Computed values

Formula  Space group  System  Theory  Remark  Result  experiment
H2HfWO6  R-3  -  DFT (PBEsol)  -  computed Eg (direct) 2.567 eV  -
Fe₅Co₃Pt₂  #123  under biaxial strain of -3% in the (001) plane  DFT (PBEsol)  -  density of states within about 0.2 eV of the Fermi energy 0.830 states/eV per atom; spin polarization near the Fermi level -53.03 %; largest single-site spin moment (m_max) 2.790 Bohr magnetons; mean in-plane stress σ∥ (positive = tensile) -6.110 GPa  -
TlI-type SnS  -  -  DFT-LDA  -  average volume per atom 22.6 Å^3/atom  SnS (Pnma): volume = 24.54 Å³/atom (diffraction)
anti-K2NiF4-type Ca₄Bi₂O  -  -  DFT (r2SCAN)  -  average volume per atom 26.4 Å^3/atom  -
SiCO4  P2  -3.6% biaxial strain in the (010) plane  DFT (PBEsol)  -  maximum first-shell bond length around carbon 1.426 angstrom; εzz (z normal to the (010) plane) 2.765 %  -
CaCu5-type LaCu5  P6/mmm  -  CHGNet 0.3.0 (machine-learned potential)  -  average volume per atom 15.8 Å^3/atom  -
BaSrZr₂S₆  #187  -  DFT (r2SCAN)  -  computed bandgap 0.20 eV  -
Tb₂Mn₁₁Fe₆  #166  -  DFT (PBE)  4f levels left out  computed gap between occupied and unoccupied bands at the sampled k-points (may overestimate the band gap, reported as 0 below 0.1 eV) 0.00 eV  -
low cristobalite (SiO₂)  -  -  GLLB-SC  -  computed bandgap 9.76 eV  SiO2 (phase not stated): band gap = 9.0 eV (300 K)
ZrSnSSe₃  -  2D sheet, uniaxial strain of +3.6% parallel to the shortest primitive vector  MACE-MPA-0 (machine-learned potential)  -  elastic strain energy 8.494 meV per atom; in-plane uniaxial stress (+ tensile, − compressive) 1.708 N/m  -
SrZnOTe  Cmcm  -  DFT (PBE)  -  heat of formation -1.41 eV atom⁻¹  -
MgZnO2  P4/mmm  +1% uniaxial strain along [100]  rigid-ion Morse (force field)  -  average volume per atom 9.3 Å^3/atom  -